Computed values

MACE-MPA-0 (machine-learned potential) predicts that ReO3 (P6/mmm) (constrained to the WO3 lattice) (remark: without LO-TO splitting) has a highest optical phonon frequency at Γ of 835 1/cm.

GGA-PBEsol predicts that B4 MgS has an electron effective mass of 0.25 m_0.

r²SCAN predicts that Fe5Co2Ni (Cmm2) ([100] axis strained by +2%, remaining dimensions unchanged) has a DOS within ~0.2 eV of EF of 0.659 states/eV per atom, a spin polarization near EF of -60.41 % and a maximum atom-resolved spin moment of 2.756 Bohr magnetons.

PET-OMAD-S (machine-learned potential) gives Co8P8Te5Se3 (P1) (-2% biaxial strain in the (001) plane) an energy relative to the unstrained structure of 13.42 meV per atom and an average in-plane normal stress (+ tensile, − compressive) of -7.096 GPa.

PET-OMAD-S+D3(BJ) (machine-learned potential) predicts that CS2 (P42/mnm) (+2.25% biaxial strain in the (001) plane) (remark: doubtful: it relaxed to a cell whose proportions differ from the given one's by over 8%) has a lowest ω_opt(Γ) (< 0 if imaginary) of 33.64 1/cm.

PBEsol+SOC gives Fe3Co4Si (P4/mmm) a magnetic moment of 1.7 μB/atom.

r²SCAN gives AlPb2NbO6 (Amm2) a calculated minimum direct band gap of 1.851 eV.

optB88-vdW predicts that K2TeI6 (R-3) has a hole effective mass mh* harmonically averaged over directions of 1.073 m_0, an arithmetic mean of the Voigt and Reuss shear moduli of 4.60 GPa, a Young's modulus (Voigt–Reuss–Hill average) of 12.41 GPa, a second-order elastic constant C11 of 21.16 GPa and a second-order elastic constant C12 of 11.02 GPa.

MACE-MPA-0 (machine-learned potential) gives Re3PtS4Te4 (R3m) a volume per atom of 23 Å3/atom.

r²SCAN+SOC gives VTaS4 (Pnc2) a calculated band-gap energy of 0.0 eV.

LDA gives As2SeTe2 (R-3m) an E_f of -0.1 eV/atom.

In the lab, Mn3Ge (Pm-3m) shows a = 3.802 Å (powder, X-ray Rietveld refinement). r²SCAN gives L12 Mn3Ge (Pm-3m) a lattice parameter along the a axis of 3.785 Å, a crystallographic density Dx of 7.272 g cm⁻³, an average nearest-neighbour interatomic distance of 2.676 Å, a smallest first-neighbour distance of germanium of 2.676 Å and a first-shell Ge bond distance (max.) of 2.676 Å.

r²SCAN predicts that Sb2SO5 (Cm) (at a pressure of 5 GPa) has a volume per atom of 13 Å3/atom.

Experiment gives unstrained NbS (P-6m2) a volume of 15.55 Å³/atom (diffraction). optB88-vdW predicts that NbS (P-6m2) ((0001) in-plane biaxial strain of +2.25%) has a volume per atom of 16 Å3/atom.

In the lab, CO2 (Pa-3) at ambient pressure shows a volume of 14.82 Å³/atom (150 K, diffraction). PBEsol+D3 gives CO2 (P42/mnm) (at 2 GPa) a volume per atom of 12 Å3/atom.

GGA-PBEsol gives a nanosheet of ordered W0.5Mo0.5S1.5Se0.5 (uniaxially strained in-plane by +1%, normal to a shortest lattice vector) a lowest ω_opt(Γ) (< 0 if imaginary) of 124.3 1/cm.